PbSn2Si5 (P-42m), -0.75% strain applied along the [001] axis
functional: DFT (PBEsol)
remark: without LO-TO splitting
top optical phonon: 422 cm⁻¹

C15 NbCo2 (Fd-3m), +2% uniaxial strain along [111]
functional: r2SCAN meta-GGA
remark: without LO-TO splitting
top optical phonon: 354 cm⁻¹

Ga3AlPSb3 (Cm), +2% biaxial strain in the (010) plane
functional: DFT (PBEsol)
remark: without LO-TO splitting
top optical phonon: 362 cm⁻¹

AlVO4 (F-43m), -2% biaxial strain in the (001) plane
functional: CHGNet 0.3.0 (machine-learned potential)
remark: without LO-TO splitting
top optical phonon: 953 cm⁻¹

Zn6ZrSc (P-6m2)
functional: MACE-MPA-0 (machine-learned potential)
remark: without LO-TO splitting
top optical phonon: 194 cm⁻¹

CaCd2Zn2Te5 (R3m), +1.5% uniaxial strain along [0001], other dimensions held
functional: PET-MAD-S 1.6 (machine-learned potential)
remark: without LO-TO splitting
top optical phonon: 228 cm⁻¹

AlCuNb4 (I422)
functional: r2SCAN meta-GGA
remark: without LO-TO splitting
top optical phonon: 404 cm⁻¹

InZnRh2 (P4/mmm), under biaxial strain of +2% in the (110) plane, other dimensions fixed
functional: PET-OMat-S (machine-learned potential)
remark: without LO-TO splitting
top optical phonon: 182 cm⁻¹

MoHfS3Te (P3m1), +1.6% (0001) biaxial strain
functional: r²SCAN+rVV10
remark: without LO-TO splitting
top optical phonon: 384 cm⁻¹

InCd2NaSe3S (Cm)
functional: r2SCAN meta-GGA
remark: without LO-TO splitting
top optical phonon: 300 cm⁻¹

Al5PtIr4 (P4/mmm)
functional: PET-MAD-S 1.6 (machine-learned potential)
remark: doubtful: it relaxed to a cell whose proportions differ from the given one's by over 8%; without LO-TO splitting
top optical phonon: 421 cm⁻¹

AlInP2 (P-4m2), at a pressure of 2 GPa
functional: r2SCAN meta-GGA
remark: without LO-TO splitting
top optical phonon: 441 cm⁻¹

W4TaTi (Cmmm)
functional: PET-OMAD-S (machine-learned potential)
remark: without LO-TO splitting
top optical phonon: 249 cm⁻¹

B6NP5 (Pmm2)
functional: DFT (PBEsol)
remark: without LO-TO splitting
top optical phonon: 915 cm⁻¹

Sr3STe2 (I4/mmm)
functional: r2SCAN meta-GGA
remark: without LO-TO splitting
top optical phonon: 212 cm⁻¹

NiMo (P4/mmm), using the MoIr cell parameters
functional: PET-OMat-S (machine-learned potential)
remark: without LO-TO splitting
top optical phonon: 147 cm⁻¹

LiNbO3-type SnZnO3 (R3c), +2% (11-20) biaxial strain
functional: DFT (PBEsol)
remark: without LO-TO splitting
top optical phonon: 649 cm⁻¹

Ga3InP3As (Amm2), +1% strain applied along the [001] axis
functional: MACE-MPA-0+D3(BJ) (machine-learned potential)
remark: without LO-TO splitting
top optical phonon: 361 cm⁻¹

VRuCoSi3 (R3m), at 6 GPa
functional: r2SCAN meta-GGA
remark: without LO-TO splitting
top optical phonon: 400 cm⁻¹

Lu4Se5S (P-1), using the Y4Se5S cell parameters
functional: DFT (PBEsol)
remark: without LO-TO splitting
top optical phonon: 247 cm⁻¹

Mg6S2Te3Se (P1)
functional: SevenNet-l3i5+D3(BJ) (machine-learned potential)
remark: without LO-TO splitting
top optical phonon: 340 cm⁻¹

GaInSTe (P-3m1), under biaxial strain of -1.5% in the (0001) plane, other dimensions fixed
functional: BEEF-vdW
remark: without LO-TO splitting
top optical phonon: 267 cm⁻¹

CuHgCa2P2 (P-6m2)
functional: PET-MAD-S 1.6 (machine-learned potential)
remark: without LO-TO splitting
top optical phonon: 283 cm⁻¹

CaAl2O4 (P21/m)
functional: HSE06 hybrid DFT
remark: without LO-TO splitting
top optical phonon: 751 cm⁻¹

VN (P-62m)
functional: HSE06 hybrid DFT
remark: without LO-TO splitting
top optical phonon: 761 cm⁻¹

Fe2Mn (Cmcm), -2.4% (100) biaxial strain
functional: PET-OMat-S (machine-learned potential)
remark: without LO-TO splitting
top optical phonon: 332 cm⁻¹

HgAg2Cl2Br2 (C2), +2.25% shear deformation between [001] and [010]
functional: r2SCAN meta-GGA
remark: without LO-TO splitting
top optical phonon: 217 cm⁻¹

inverse Heusler Mn2NiGa (F-43m)
functional: PET-OMat-S (machine-learned potential)
remark: without LO-TO splitting
top optical phonon: 251 cm⁻¹

Li2O (P4_2/mnm), -2.4% (110) biaxial strain
functional: DFT (PBEsol)
remark: without LO-TO splitting
top optical phonon: 743 cm⁻¹
experiment: unstrained Li2O (antifluorite, Fm-3m): highest zone-centre phonon 520 cm⁻¹ (powder, Raman spectroscopy)

MgZnCdBeSe4 (I-4)
functional: HSE06 hybrid DFT
remark: without LO-TO splitting
top optical phonon: 473 cm⁻¹

beta-Sn (I41/amd), +1.6% biaxial strain in the (100) plane, other dimensions held
functional: MACE-MPA-0 (machine-learned potential)
remark: without LO-TO splitting
top optical phonon: 101 cm⁻¹
experiment: unstrained Sn (beta-Sn, body-centred tetragonal, I41/amd): highest zone-centre phonon 125.1 cm⁻¹ (300 K, Raman scattering)

tetragonal MoGe2, -2.4% strain applied along the [100] axis
functional: DFT (PBEsol)
remark: without LO-TO splitting
top optical phonon: 264 cm⁻¹